Computed values

crystal	symmetry	system	functional	result	experiment
MgH(BH4)	Pbcm	-	DD-RSH-CAM	theoretical band-gap energy 8.6 eV	-
AgMnCl3	R3c	-	r²SCAN+rVV10	magnetic moment 0.0 μB per atom	-
MgCrF6	R-3	-	DFT-r2SCAN	cell volume per atom 12 Å³ per atom	volume = 12.29 Å³/atom (diffraction)
Cs2CoO3	C2/m	-	r²SCAN+U	crystal density 4.70 g cm⁻³; decomposition energy ΔE_d (compound minus competing phases) 33 meV per atom	-
Ca2CuIrO6	P-1	-	DFT-r2SCAN	ΔE_f -1.8 eV/atom	-
Be2ZnP2	Ibam	no spin	r²SCAN+rVV10	ΔE_f -0.3 eV/atom	-
LiScS2	R-3m	-	PBEsol, at 300 K with vibrations	V(300 K) from PBEsol including phonons 17.67 Å³ per atom	-
Sm(OH)F2·H2O	Cm	-	vdW-DF-cx	ΔE_f -2.3 eV/atom	-
Ca2PdWO6	P2_1/c	-	DFT-r2SCAN	maximum local magnetic moment 1.22 μ_B; μ_0M 0.00 T; FM stabilisation energy against the most favourable competing order -68 meV per magnetic atom	-
CrBr2	C2/m	-	r²SCAN+U+rVV10	crystal density 4.39 g cm⁻³; decomposition energy ΔE_d (compound minus competing phases) -79 meV per atom	density = 4.236 g/cm³ (monoclinic, 298 K)
RbVF6	R-3m	-	r²SCAN+rVV10	ΔE_f -3.1 eV/atom	-
AgCuBr4	C2/c	-	rev-vdW-DF2	magnetic moment 0.0 μB per atom	-
TlInCl2	P2_1	-	r²SCAN+rVV10	magnetic moment 0.0 μB per atom	-
ZrF4	I4_1/amd	nonmagnetic calculation	DFT-r2SCAN	cell volume per atom 12 Å³ per atom	ZrF4 (P42/m): volume = 12.04 Å³/atom (293 K, diffraction)
YAlF6	Fm-3m	-	r²SCAN0	theoretical direct band gap 10.82 eV; crystal density 3.09 g cm⁻³; decomposition energy ΔE_d (compound minus competing phases) 41 meV per atom	-
TaRhPt	Ama2	-	DFT-r2SCAN	crystal density 17.00 g cm⁻³; decomposition energy ΔE_d (compound minus competing phases) 61 meV per atom; energy of cohesion 7.02 eV/atom; electronic density of states at the Fermi level N(E_F) 0.54 per eV per atom	-